DFT results

rutile VO₂ by DFT-r2SCAN => average volume per atom 10 Å³/atom; vs lab value: volume = 9.77 Å³/atom (diffraction)
P2 Sn1 Zn1 in Cm by DFT-r2SCAN => average volume per atom 23 Å³/atom
Ba1 Mn1 O2(112̄2) in P3₁21 by r2SCAN+U => surface energy 0.9 J/m²
Cu1 Na1 O2(100) in P2₁/c by r2SCAN+U+rVV10 => surface energy 1.0 J/m²
Fe4 Mn4 O16 Sc1 Y3 in P1 by DFT-r2SCAN => bulk modulus K 146 GPa
Cu1 Ge1 Zr1(013) in Pnma by DFT-r2SCAN => work function φ 4.1 eV
Cu1 I1 in P3̄m1 by r2SCAN+D4 => formation enthalpy -0.2 eV atom⁻¹; vs lab value: Cu1 I1 (marshite, F-43m): formation enthalpy = -67.8 kJ/mol (298 K)
K2 O3 V1 in Cmce by DFT-r2SCAN => formation enthalpy -2.3 eV atom⁻¹
Au3 Cu4 O12 Tl1 in Im3̄ by DFT-r2SCAN => bulk modulus K 193 GPa
Li2VF6 in R-3 by r2SCAN+rVV10 => elastic shear modulus 13 GPa, Young's modulus E 33 GPa
Cu1 Ir7 La16 O48 in P1̄ by r2SCANh => formation enthalpy -2.4 eV atom⁻¹
Al1 Bi2 Hf4 N2 in P6₃/mmc by r2SCAN+rVV10 => mass density 11.80 g/cm^3, ΔE vs. competing phases 70 meV atom⁻¹, cohesive energy (E_coh) 6.03 eV atom⁻¹, D(EF) 0.29 per eV per atom
Mg5Mn2O8 in Immm, ion: Cu, by: interstitial, directions: 1 by a learned potential (on structures that it relaxed and DFT didn't) => Em (Cu_i, lowest-barrier path, MLIP) 5.63 eV
Ag1 Sn3 Te4(210) in Pm3̄m by DFT-r2SCAN => surface energy 0.3 J/m²
Al2 N6 W3 in P6₃/mcm by DD-RSH-CAM with spin-orbit coupling => computed energy band gap 0.8 eV
Al2 Sn1 Zr1 in I4/mmm by DFT-r2SCAN => average volume per atom 19 Å³/atom